First-principles data

[MACE-MPA-0 (machine-learned potential)] LiHgAs3O6 in R3: incompressibility = 23 GPa
[MACE-MPA-0 (machine-learned potential)] Na₂NbBiO₆ in R3̄, no. 148: c44 = 34.12 GPa, Hill-averaged Poisson ratio = 0.317, polycrystalline P-wave velocity = 5.708 km/s, transverse wave speed cT in a polycrystalline solid = 2.957 km/s, elastic Debye temperature θD = 418.2 K
[DFT-LDA] MnTe (manganese monotelluride) in P6₃/mmc, no. 194: mean atomic volume = 22 Å^3/atom; vs experiment: volume = 25.20 Å³/atom (diffraction)
[PBE+U] Zn2MnO4 in P4122: formation energy = -1.8 eV/atom